Computed values

According to LDA, rhombohedral SnHg₄Se₂Te₃ in R3m, no. 160 has a D(E) averaged from about 0.2 eV below to about 0.2 eV above EF of 0.292 states/eV per atom. At the PBEsol level, orthorhombic RbLiHgTe₂ in Cmme, no. 67 shows an E_f of -0.7 eV per atom. According to PBEsol, MoPt2Ag in P4/mmm has a D(E) averaged from about 0.2 eV below to about 0.2 eV above EF of 0.546 states/eV per atom, a mean Fermi velocity ⟨vF⟩ of 5.519 10⁵ m/s, a Hill-averaged shear modulus GH of 96.81 GPa, an E_Hill of 253.9 GPa, a c11 of 411.6 GPa and a c12 of 105.4 GPa. According to PBEsol, tetragonal RbGaF₄ in P4/mmm, no. 123 has an E_f of -2.7 eV per atom. At the PBEsol level, wurtzite Si₀.₅Ge₀.₅ in P6₃mc, no. 186 (remark: without LO-TO splitting) shows a highest phonon wavenumber at q = 0 (without LO–TO splitting) of 404 cm-1. Experiment gives Si0.5Ge0.5 (diamond-type random alloy, Fd-3m) a highest zone-centre phonon of 490 cm⁻¹ (film, 300 K, Raman scattering). According to SevenNet-l3i5 (machine-learned potential), tetragonal Ti₄Mo in I4/m, no. 87 has an E_f of -0.1 eV per atom. According to PBEsol, hexagonal ordered ZrZnGa₀.₅Al₀.₅ in P-6m2, no. 187 has a c33 of 177.7 GPa, a c44 of 103.6 GPa, a directionally averaged bare plasma frequency of 3.852 eV, a basal-plane Drude plasma energy ħω_p of 2.790 eV, a c-axis unscreened plasma energy of 5.379 eV and a directionally averaged resistivity–mean free path product of 17.84 10⁻¹⁶ Ω m². At the r²SCAN level, monoclinic Li₅VO₅ in C2/m, no. 12 shows an atomic volume of 9 Å3/atom.